First-principles data

compound, space group, system, theory, remark, result, expt.
Ba2LaRuO6, R-3, -, PET-OMat-S (machine-learned potential), not the ground state, lowest ω_opt(Γ) (< 0 if imaginary) 28.04 cm-1, -
Sb3GaN2As2, Cmm2, on the lattice of In3GaN2As2, GGA-PBEsol, -, calculated bandgap 0.00 eV, -
GaAl2As3, P31m, -, GGA-PBEsol, without LO-TO splitting, ω_max(Γ) 354 cm-1, -
BaCdO2, P3121, -, MACE-MPA-0+D3(BJ) (machine-learned potential), -, E_form -1.94 eV per atom, -
TiNbCoSi₂, "I-4m2, #119", -, PBEsol+DMFT, -, largest persistent d-electron local moment in the paramagnet 0.691 μB; largest instantaneous d-shell magnetic moment 1.737 μB; ratio of the quasiparticle effective mass to the band mass 1.626, -
Nb₆PtAg, "Pm-3, #200", -, GGA-PBEsol, without LO-TO splitting, ω_max(Γ) 274 cm-1, -
CsYIn₂I₄Br₂, "P1, #1", "uniaxial ε_[001] = +2%, ε⊥ = 0", r²SCAN, doubtful: this method may have relaxed the cell to another structure than the given one, "orientationally averaged electronic relative permittivity εr,∞ 3.771", -
BaTiAs2, P63/mmc, +1.2% biaxial strain in the (0001) plane, HSE, -, average DOS within approximately ±0.2 eV of the Fermi level 0.168 states/eV per atom; energy relative to the unstrained structure 2.491 meV/atom; avg. in-plane stress (+ = tension) 1.254 GPa, -
MgZnSe2, P3m1, -, PET-MAD-S 1.6 (machine-learned potential), -, C44 17.70 GPa; Voigt-Reuss-Hill Poisson ratio ν_VRH 0.320; vL (polycrystal) 4.412 km/s; vt (polycrystal) 2.272 km/s; Debye temperature from elastic constants 260.6 K, -
Ti₃Mo₃AgAl, "R3, #146", -, r2SCAN+D3(BJ), -, calculated bandgap 0.00 eV, -
ordered Hf₀.₅Ti₀.₅Ta₂, "F-43m, #216", lattice parameters set to HfZrTa₄ values, GGA-PBEsol, -, "average DOS within approximately ±0.2 eV of the Fermi level 2.360 states/eV per atom; intraband plasma frequency ωp (isotropic average) 4.081 eV; bulk resistivity × MFP, directional mean 7.104 10⁻¹⁶ Ω m²", -
LiAgF₂, "R-3m, #166", -, HSE, -, E_form -2.04 eV per atom, -
In₂S₃ (indium(III) sulfide), "R-3m, #166", -, HSE, -, calculated lowest direct band-gap energy E_dir 1.857 eV, "In2S3 (β, I41/amd): smallest direct gap = 2.03 eV (300 K, optical)"
Hf₃ZrN₂S₂, "P3m1, #156", lattice parameters set to Hf₃ZrC₂S₂ values, GGA-PBEsol, -, average DOS within approximately ±0.2 eV of the Fermi level 0.407 states/eV per atom, -
In₂B₃N₅, "I-4m2, #119", at p = 2 GPa, DFT-LDA, -, calculated lowest direct band-gap energy E_dir 0.644 eV, -
L12 TiCo3, Pm-3m, -1.5% biaxial strain in the (001) plane, rSCAN, doubtful, magnetic moment 0.69 μB/atom, -
VF2Cl2, P2/c, at 4.5 GPa, r2SCAN+D3(BJ), -, unit-cell parameter a 4.662 angstrom; c-axis length 4.729 angstrom; volumetric mass density 3.349 g/cm³; mean nearest-neighbour (NN) spacing 1.970 angstrom; volume change -17.95 %, -
Ta₂SnVS₈, "Pmm2, #25", -, r2SCAN+D3(BJ), -, lowest ω_opt(Γ) (< 0 if imaginary) 17.58 cm-1, -
Nb₆Pt₃CuNi₂, "C2/m, #12", -, HISS, -, calculated bandgap 0.00 eV, -
Sc₂ZnGa, "P4/mmm, #123", -, GGA-PBEsol, -, "bulk resistivity × MFP, directional mean 14.38 10⁻¹⁶ Ω m²; resistivity–mean free path product in the basal plane 14.22 10⁻¹⁶ Ω m²; out-of-plane (c-axis) ρλ product 14.71 10⁻¹⁶ Ω m²; Voigt-Reuss-Hill Poisson ratio ν_VRH 0.264; vL (polycrystal) 5.374 km/s; vt (polycrystal) 3.045 km/s", -
CrGe2, P6222, -, AM05, doubtful: it includes the strain energy of another functional's geometry, E_form -0.03 eV per atom, -
Cr₆PdPtN₂, "Fm-3m, #225", -, HSE, -, calculated bandgap 0.00 eV, -
BaLaTeS, "C2/m, #12", -, GGA-PBEsol, -, V/N 31.6 A^3/atom, -
La2ZnO2, I4/mmm, -, r²SCAN, -, phonon-limited electrical resistivity ρc at room temperature 269.4 μΩ·cm; e-ph coupling constant 0.950, -
ZrTiGe₂O₈, "Immm, #71", -, DD-RSH-CAM+SOC, -, calculated bandgap 4.32 eV, -
Ta₃P₅, "Cmcm, #63", "under biaxial strain of +3% in the (010) plane, other dimensions fixed", r²SCAN, -, average DOS within approximately ±0.4 eV of the Fermi level 0.460 states/eV per atom; energy relative to the unstrained structure 21.30 meV/atom; avg. in-plane stress (+ = tension) 5.647 GPa, -
Ag2CO3, P21/m, at 5 GPa, CAM-B3LYP, -, V/N 12.1 A^3/atom, Ag2CO3 (P21/m) at ambient pressure: volume = 12.57 Å³/atom (diffraction)
SrAg₂Ga, "R-3m, #166", -, r²SCAN, -, V/N 24.4 A^3/atom, -
NiPt₃Co₄, "C222, #21", -, GGA-PBEsol, without LO-TO splitting, ω_max(Γ) 251 cm-1, -
Ga₅N₂As₃, "R3m, #160", at p = 9 GPa, GGA-PBEsol, -, V/N 16.4 A^3/atom, -
GaGeSb, "R-3m, #166", -, HSE, -, calculated bandgap 0.00 eV, -
BeCu2SiS4, I-42m, +2% biaxial strain in the (100) plane, r2SCAN+D4, without LO-TO splitting, ω_max(Γ) 572 cm-1, -